{"formula": "Th2Sn3Bi3", "sg": "R-3m", "case": "uniaxial strain ε = -1.5% along [0001]", "xc": "PET-OMat-S (machine-learned potential)", "energy relative to the unstrained cell [meV/atom]": 1.642, "uniaxial stress, positive in tension [GPa]": -1.193}
{"formula": "ordered Bi2Se0.5S0.5", "sg": "P-3m1", "xc": "optB88-vdW", "volume [Å³/atom]": 31.2}
{"formula": "Si3GeSn2", "sg": "Imm2", "case": "+0.5% biaxial strain parallel to (001)", "xc": "GFN1-xTB (tight binding)", "energy relative to the unstrained cell [meV/atom]": 0.333, "mean in-plane stress, positive in tension [GPa]": 0.414}
{"formula": "La2Au2MgSn", "sg": "P3m1", "case": "fixed Y2Au2MgSn cell", "xc": "r2SCAN", "mean distance to the nearest neighbour [Å]": 2.848, "mean distance from the La site to its first shell of neighbours [Å]": 3.336}
{"formula": "ordered Hf0.5Zr0.5N", "sg": "P-6m2", "xc": "rSCAN", "remark": "doubtful: it includes the strain energy of another functional's geometry", "formation energy [eV/atom]": -1.97}
{"formula": "beta-trisilicon tetranitride", "case": "relaxed from P63", "xc": "PBE+D3(BJ)", "calculated band gap [eV]": 4.12, "measured": "Si3N4 (amorphous): band gap 5.0 eV (298 K)"}
{"formula": "AuCu2", "sg": "Fd-3m", "xc": "PBEsol", "remark": "without LO-TO splitting", "highest zone-center phonon [cm-1]": 347}
{"formula": "Li2Ag3", "sg": "I4/mmm", "case": "+0.8% biaxial strain parallel to (001)", "xc": "r2SCAN", "remark": "doubtful: the k-mesh, or the interpolation on it, may be too coarse", "density of states within about 0.2 eV of the Fermi level [states/eV per atom]": 0.266}
{"formula": "AlB2N3", "sg": "Cm", "case": "uniaxial strain ε = +1% along [001]", "xc": "PBE", "static dielectric constant": 8.6}
{"formula": "β-tin(II) sulfide", "xc": "HSE06@PBE", "calculated band gap [eV]": 0.70, "measured": "SnS (α, herzenbergite): band gap 1.1 eV (bulk)"}
{"formula": "Ga3P2As", "sg": "P3m1", "xc": "HSE06@PBE", "calculated smallest direct gap [eV]": 2.067}
{"formula": "In2Sn5", "sg": "C2/m", "xc": "SCAN", "calculated band gap [eV]": 0.00}
{"formula": "FeB-type titanium monosilicide", "sg": "Pnma", "xc": "r2SCAN", "longest distance from Si to its first shell of neighbours [Å]": 2.755}
{"formula": "ordered Ga0.25Al0.75N", "sg": "P3m1", "case": "+3% biaxial strain parallel to (0001)", "xc": "PBE0@PBE", "calculated band gap [eV]": 4.90, "measured": "Ga0.25Al0.75N (alloy, wurtzite, P63mc): band gap 5.25 eV (film, 300 K, deep-UV photoluminescence)"}
{"formula": "Hf3N4", "sg": "Fd-3m", "xc": "LDA", "remark": "doubtful", "hole mass (harmonic mean over directions) [m_e]": 0.633}
{"formula": "Al3PAs2", "sg": "Imm2", "xc": "PBE+D4", "hole mass (harmonic mean over directions) [m_e]": 0.267}